Computed values

compound; space group; functional; remark; result; measured
magnesium gallium sulfide; C2/c; RPBE; -; volume 23 Å³ per atom; volume = 20.81 Å³/atom (diffraction)
K3B6O10Br; R3m; B3LYP; -; volume 14 Å³ per atom; volume = 13.08 Å³/atom (293 K, diffraction)
zircon-type ScPO4; I41/amd; LAK; without LO-TO splitting; highest zone-center phonon 1076 cm⁻¹; -
cubic thallium sesquioxide; -; AM05; -; lattice constant a 10.625 Å; a = 10.59 Å (D5_3 (bixbyite type), diffraction)
Na2Mg(CO3)2; R-3; DFT (PBEsol); -; "elastic constant C33 95.6 GPa; elastic constant C44 21.8 GPa; elastic constant C66 63.6 GPa"; -
Nb2K3AsSe11; Cc; r²SCAN+D3; -; formation energy -0.9 eV per atom; -
Sn3CdCs2Se8; P2_12_12_1; r²SCAN+rVV10, corrected for spin-orbit coupling; -; calculated band gap 1.4 eV; band gap = 2.16 eV (orthorhombic)
L10 HgPt; -; revPBE; -; "longitudinal speed of sound 3.15 km/s; transverse speed of sound 1.34 km/s; Debye temperature 170 K"; HgPt (phase not stated): Debye temperature = 206 K (from two-phase Hg63Pt37 sample, Mössbauer recoil-free fraction)
spinel silver orthomolybdate; -; rVV10; -; formation energy -1.3 eV per atom; formation enthalpy = -1.245 eV/atom (298.15 K)
rock-salt lanthanum monotelluride; -; optB88-vdW; -; formation energy -1.6 eV per atom; formation enthalpy = -279.2 kJ/mol (298 K, Knudsen effusion mass spectrometry)
cubic barium difluoride; -; PET-OMat, harmonic, on a structure that the potential relaxed and DFT didn't; without LO-TO splitting; highest zone-center phonon 236 cm⁻¹; highest zone-centre phonon = 240.9 cm⁻¹ (fluorite, single crystal, 300 K, Raman spectroscopy)
Mn3Si; Fm-3m; rev-vdW-DF2; -; volume 11 Å³ per atom; volume = 11.67 Å³/atom (diffraction)
scheelite-type calcium molybdenum oxide; -; rev-vdW-DF2; -; calculated least direct gap 3.32 eV; band gap = 3.79 eV (tetragonal scheelite, powder, UV-vis diffuse reflectance)
Al2Mn3Si3O12; Ia-3d; PBE0; -; lattice constant a 11.612 Å; a = 11.621 Å (garnet, 298 K, X-ray diffraction)
α-chromic oxide; -; revPBE; of the electrons alone, at long wavelengths; "refractive index 3.06; birefringence 0.119"; refractive index = 2.55 (hexagonal)
Sn3HgCs2Se8; P2_12_12_1; DFT (PBEsol); -; calculated least direct gap 0.94 eV; band gap = 1.96 eV (orthorhombic)
n = 2 Ruddlesden–Popper Ti2Sr3O7; -; BLYP; -; volume 14 Å³ per atom; volume = 12.92 Å³/atom (diffraction)
CsDyZnTe3; Cmcm; hybrid DFT (HSE06); 4f levels left out; calculated least direct gap 2.15 eV; band gap = 2.12 eV (orthorhombic, approximate)
CaWO4; I41/a; PBE0; -; bulk modulus 78 GPa; bulk modulus = 74 GPa (scheelite, powder, ADXRD in diamond-anvil cell)
CoGa3; P42/mnm; optB86b-vdW; -; volume 16 Å³ per atom; volume = 15.60 Å³/atom (diffraction)
cuprous hydride; P6_3mc; optB86b-vdW; -; calculated least direct gap 1.57 eV; -
skutterudite cobalt triarsenide; -; RPBE; without LO-TO splitting; highest zone-center phonon 297 cm⁻¹; -
NaBrO3; P213; revTPSS; -; lattice constant a 6.779 Å; a = 6.72 Å (G0_1 (NaClO3 type), diffraction)
PbF2; Fm-3m; BLYP; -; "highest phonon at Γ with LO-TO splitting 303 cm⁻¹; LO phonon at Γ 303 cm⁻¹"; zone-centre LO phonon = 340 cm⁻¹ (fluorite, 100 K)